In the lab, Bi2WO6 (Pca21) shows a formation enthalpy of -1441 kJ/mol (oxide-melt solution calorimetry). Bi₂WO₆ (bismuth tungstate) (C2/m, no. 12) was studied in DFT (r2SCAN), where its E_form equals -1.8 eV per atom.
Within r2SCAN+rVV10, Sn₄ZrSe₆ (C2/m, no. 12) (spin polarization neglected) is found to have an E_form of -0.7 eV per atom.
thortveitite-type Sc2Ge2O7 (C2/m) was studied in DFT (r2SCAN), where its E_form equals -2.8 eV per atom.
TiBi₂O₅ (Cmc2₁, no. 36) was studied in r2SCAN+rVV10, where its E_form equals -2.1 eV per atom.